DFT results

C4Nb3Ti (Pm-3m) by r²SCAN => V/N 11 Å³ per atom
GeIrZr (Pnma) by r²SCAN => V/N 17 Å³ per atom
Al4Ge2PdY (R-3m) by r²SCAN => V/N 19 Å³ per atom
Sc3TaN4 (P63/mmc) by r²SCAN => V/N 11 Å³ per atom
Heusler Co2FeGe by r²SCAN => V/N 12 Å³ per atom
Zr2Ga3 (Fdd2) by r²SCAN => V/N 18 Å³ per atom [measured: volume 17.85 Å³/atom (diffraction)]
SeSi (Pnma) by r2SCAN+rVV10 => V/N 22 Å³ per atom
As2CuGa3Te2 (P-4m2) by r²SCAN => V/N 25 Å³ per atom
Fe2Ni3 (C2/m) by r²SCAN => V/N 11 Å³ per atom
S5Sc7Si (Cmcm) by r²SCAN => V/N 18 Å³ per atom
Zr3AlC2 MAX phase (P63/mmc) by r²SCAN => V/N 16 Å³ per atom
Co3Fe3Si2 (R3m) by r²SCAN => V/N 11 Å³ per atom
Cu3O6Sc (Cmmm) by r²SCAN => V/N 10 Å³ per atom
Ga3GeLa4 (Pmm2) by r²SCAN => V/N 28 Å³ per atom
Zr6CuO (P-1) by r²SCAN => V/N 19 Å³ per atom
NTiZr3 (P21/m) by r²SCAN => V/N 18 Å³ per atom
GaLaMg (P-62m) by r²SCAN => V/N 26 Å³ per atom [measured: volume 25.56 Å³/atom (diffraction)]
GaLi2Mg2 (Cmcm) by r²SCAN => V/N 18 Å³ per atom
CaI2·2H2O (C2/m) by r2SCAN+rVV10 => V/N 20 Å³ per atom
HfNi2Sb (P63/mmc) by r²SCAN => V/N 16 Å³ per atom
Cd4SSeTe2 (I-4) by r²SCAN => V/N 31 Å³ per atom
BaMgO2 (P3121) by r²SCAN => V/N 17 Å³ per atom
D019 InTi3 by r²SCAN => V/N 18 Å³ per atom
Ba4Cu2O9Sc2 (Fmmm) by r²SCAN => V/N 16 Å³ per atom